compound, space group, system, functional, remark, result, measured
LaPd2As2, I4/mmm, -, WC, -, calculated band gap 0.0 eV, "band gap 0 eV (ThCr2Si2 type, collapsed tetragonal, a metal, no gap)"
strontium disilicide, "P4_132, no. 213", -, r2SCAN+D3(BJ), -, calculated gap between filled and empty levels 0.000 eV, -
cesium tin triiodide, "R-3m, no. 166", -, LDA, -, calculated band gap 0.3 eV, -
AgCu2Sn, Pmmn, "(100) surface, 4.4 Å film", PBEsol, -, surface energy 1.0 J/m2, -
WMo3S5Se3, "Pm, no. 6", -, GFN1-xTB (tight binding), doubtful: it relaxed to a cell whose proportions differ from the given one's by over 8%, calculated widest gap near the Fermi level 0.960 eV; calculated gap between filled and empty levels 0.960 eV, -
GaAlSb2, "P-4m2, no. 115", -, PBE, -, volume 30 Å³/atom, -
silicon carbide, "Cmc2_1, no. 36", "substitutional In impurity at the Si site (site 2 of 2), under +2% of biaxial strain in the (11-20) plane, 25% In", PBEsol, -, lattice constant a 3.193 Å; lattice constant b 5.441 Å; lattice constant c 10.28 Å; mean distance from the doped site to its 4 nearest neighbours 2.109 Å; change in volume per atom 4.091 %, -
alpha-quartz germania(0001), -, 9.5 Å film, MACE-MPA-0 (machine-learned potential), -, surface energy 0.5 J/m2, -
YInAl6O12, "P1, no. 1", -, r2SCAN, -, mean electron mass 0.39 m_e, -
LuZrSb, "I4/mmm, no. 139", -, PBE, -, lattice constant a 4.248 Å; lattice constant c 16.24 Å; density 8.791 g/cm³; mean distance to the nearest neighbour 3.046 Å; shortest distance between two atoms 3.004 Å, a = 4.178 Å (powder X-ray diffraction)
KHgSb(11-20), "P6_3/mmc, no. 194", 7.2 Å film, PBE, -, ionization energy 3.9 eV, -
Janus SnSSe, P3m1, "sheet, 1 layer", MACE-MPA-0+D3(BJ) (machine-learned potential), -, cleavage energy 0.4 J/m2, -
Ti2CS, P63/mmc, "Co substituting for Ti, 1 in 16", r2SCAN, -, lattice constant a 3.206 Å; lattice constant c 11.22 Å; mean distance from the doped site to its 3 nearest neighbours 2.062 Å; change in volume per atom -0.063 %, -
HfTiSi4, "P2_1/m, no. 11", "neutral Hf vacancy, 24-atom cell, from the pure elements", vdW-DF-cx, doubtful: it includes the strain energy of another functional's geometry, defect formation energy 3.3 eV, -
Pb3Sn, "P6_3/mmc, no. 194", -, PW91, -, density of states within about 0.2 eV of the Fermi level 0.493 states/eV per atom, -
barium hydride chloride, -, "(100)-oriented slab, about 9 Å thick, with Sr for the outermost Ba", RPBE, -, electron affinity 1.4 eV, -
HgZnF4(100), "Cmmm, no. 65", 3.5 Å film, PET-MAD-S 1.6 (machine-learned potential), -, surface energy 0.5 J/m2, -
InGaBAs3, "P3m1, no. 156", -, PBE, -, density of states within about 0.4 eV of the Fermi level 0.069 states/eV per atom, -
Ru3RhAl4, "Im-3m, no. 229", "neutral Ru vacancy, 32-atom cell, from the pure elements", rSCAN, -, defect formation energy 1.6 eV, -
Sc2PtZn, "Fm-3m, no. 225", -, PBE, -, density of states within about 0.2 eV of the Fermi level 0.555 states/eV per atom; mean Fermi velocity 4.453 10⁵ m/s, -
NaCuAs, "P6_3/mmc, no. 194", -, r2SCAN, -, density of states within about 0.4 eV of the Fermi level 0.549 states/eV per atom, -
rhodium silicide(001), "P2_1/c, no. 14", 7.7 Å film, PBEsol, -, work function 4.9 eV, -
Sn2GeSi, R3m, -, PBEsol, -, calculated gap between filled and empty levels 0.000 eV, -
Sr4Ca4Sn3Ge, "Pm, no. 6", -, PET-OMat-S (machine-learned potential), -, volume 34 Å³/atom, -